Computed values

With hybrid DFT (HSE06), we obtain for CaCO6S (C2/c, no. 15) a computed band-gap energy of 7.13 eV.

With hybrid DFT (HSE06), we obtain for CuNiO2H2F2 (P2_1, no. 4) a computed band-gap energy of 4.01 eV.

With hybrid DFT (HSE06), we obtain for BaGa2SiTe6 (P1) a computed band-gap energy of 1.87 eV.

With hybrid DFT (HSE06), we obtain for CaC2-type strontium carbide a computed band-gap energy of 2.95 eV.

Calculations on Sc4CF6 (P4_2/nmc, no. 137) with DFT (r2SCAN) yield a computed band-gap energy of 1.28 eV.

Calculations on beta-ruthenium tetraphosphide (P-1, no. 2) (start: r²SCAN) with GW (G₀W₀@r²SCAN) yield a computed band-gap energy of 1.62 eV. As measured, it has a band gap of 0.64 eV (h, triclinic, powder, 400 to 550 K, thermal gap, twice the resistivity activation energy, resistivity vs temperature).

With hybrid DFT (HSE06), we obtain for marcasite iron ditelluride (Pnnm, no. 58) a computed band-gap energy of 1.09 eV. Measurements on it find a band gap of 0.92 eV (marcasite, polycrystal, thermal gap, from data above 600 K).

With r²SCAN+rVV10, we obtain for HgNaAs (P6_3/mmc, no. 194) a computed band-gap energy of 0.00 eV.

Calculations on CuLiSe (Pnma, no. 62) with DFT (r2SCAN) yield a computed band-gap energy of 1.13 eV.

Calculations on CrMn5O8 (C2/m, no. 12) with r²SCAN+U yield a computed band-gap energy of 1.17 eV.

With DD-r²SCANH, we obtain for BeB3P3O13 (P1) a computed band-gap energy of 9.85 eV.

With GW (G₀W₀@r²SCAN), we obtain for wurtzite AlN (P63mc) a computed band-gap energy of 6.36 eV. When it is measured, the band gap is 6.2 eV (2H, direct).

Calculations on TaNbO5 (P-1) with DFT (PBE) yield a computed band-gap energy of 2.78 eV.

Calculations on VCrKF6 (F-43m, no. 216) with DFT (PBE) yield a computed band-gap energy of 0.14 eV.

Calculations on Ti3Mg8Ca8Si5O32 (Pm, no. 6) with r²SCANh yield a computed band-gap energy of 6.13 eV.

With evGW0, we obtain for Sr2PCl (I4_1/amd, no. 141) a computed band-gap energy of 2.59 eV.

Calculations on NaSbSe2 (P-1, no. 2) with r²SCANh yield a computed band-gap energy of 1.56 eV. In experiments on NaSbSe2 (Fm-3m), the band gap is 1.3 eV (298 K, approximate).

With hybrid DFT (HSE06), we obtain for rhombohedral lanthanum gallate (R-3c, no. 167) a computed band-gap energy of 5.59 eV. Measurements on LaGaO3 (Pnma) find a band gap of 4.4 eV.

Calculations on MnPtBe2 (Fm-3m) with DFT (r2SCAN) yield a computed band-gap energy of 0.00 eV.

With r²SCANh, we obtain for ZnNd2BaS5 (I4/mcm, no. 140) (remark: 4f levels left out) a computed band-gap energy of 2.12 eV.

Calculations on gold(I) cyanide (P6mm, no. 183) with hybrid DFT (HSE06) yield a computed band-gap energy of 1.84 eV.

With r²SCAN+U+rVV10, we obtain for FeBr2·2H2O (Cm, no. 8) a computed band-gap energy of 3.16 eV.

With DFT (r2SCAN), we obtain for Ti3Ru3BeGe2 (P-62m) a computed band-gap energy of 0.00 eV.

Calculations on AuLuRb2Br6 (I4/mmm, no. 139) with hybrid DFT (HSE06) yield a computed band-gap energy of 2.74 eV.

Calculations on LiRbSiN2 (Cccm, no. 66) with hybrid DFT (HSE06) yield a computed band-gap energy of 4.21 eV.

With r²SCAN+rVV10, we obtain for CsTlHgF6 (Pmmm) (no spin) a computed band-gap energy of 2.03 eV.

Calculations on Pd3FeH (Pm-3m, no. 221) with DFT (r2SCAN) yield a computed band-gap energy of 0.00 eV.

Calculations on YRbCs2Br6 (P2_1/c, no. 14) with hybrid DFT (HSE06) yield a computed band-gap energy of 5.78 eV.

Calculations on TaTi4N5 (I4/mmm, no. 139) with DFT (r2SCAN) yield a computed band-gap energy of 0.00 eV.

With DFT (r2SCAN), we obtain for In2MgSe2S2 (R-3m, no. 166) a computed band-gap energy of 1.63 eV.

Calculations on Sr3In2P4 (Pnnm) with hybrid DFT (HSE06) yield a computed band-gap energy of 1.31 eV.

With DFT (r2SCAN), we obtain for K3BP2 (C2/c, no. 15) a computed band-gap energy of 2.04 eV.